Simulation summary

formula; symmetry; case; functional; remark; result; expt.
In2GaAl2P5; R3m; -; GFN1-xTB (tight binding); -; volume per atom 23 Å³ per atom; -
In5P2As3; R3m; biaxially strained by -1.5% in the (11-20) plane; PBEsol; -; volume per atom 27 Å³ per atom; -
Ag6GaSb; Pmm2; -; rSCAN; doubtful: it includes the strain energy of another functional's geometry; formation energy per atom 0.0 eV/atom; -
Ga4PAs3; R3m; -; GFN1-xTB (tight binding); -; volume per atom 24 Å³ per atom; -
Hf2ZrTiO8; Pm; -; SevenNet-l3i5 (machine-learned potential); -; formation energy per atom -3.3 eV/atom; -
MoAs; I41md; -; rev-vdW-DF2; without LO-TO splitting; highest-frequency Γ mode without LO–TO splitting 279 cm^-1; -
Au7Cu3; C2; -1.5% biaxial strain in the (100) plane; SevenNet-l3i5 (machine-learned potential); -; volume per atom 16 Å³ per atom; -
HfWTi2O8; Pmmm; biaxially strained by +0.8% in the (001) plane; PBEsol; doubtful; "density of electronic states g(E) within roughly 0.4 eV on either side of the Fermi level 0.421 states/eV per atom; spin polarization P close to the Fermi level 29.71 %; largest single-site spin moment (m_max) 0.386 μ_B"; -
NbW2CN2; P-6m2; -0.8% biaxial strain in the (0001) plane; PBEsol; -; "cell parameter a 2.875 angstrom; lattice constant c 8.547 angstrom; D_calc 13.59 g/cc; average distance from each atom to its closest neighbor 2.179 angstrom; shortest W nearest-neighbour distance 2.170 angstrom; longest W bond length in the first coordination shell 2.175 angstrom"; -
Ni2SSe; P3m1; -; PBEsol; -; volume per atom 17 Å³ per atom; -
orthorhombic lanthanum tantalate; -; -; PBE; -; volume per atom 14 Å³ per atom; volume 13.72 Å³/atom (diffraction)
Cu2InGaO4; Pnnm; biaxially strained by +1% in the (100) plane; BLYP; -; volume per atom 14 Å³ per atom; -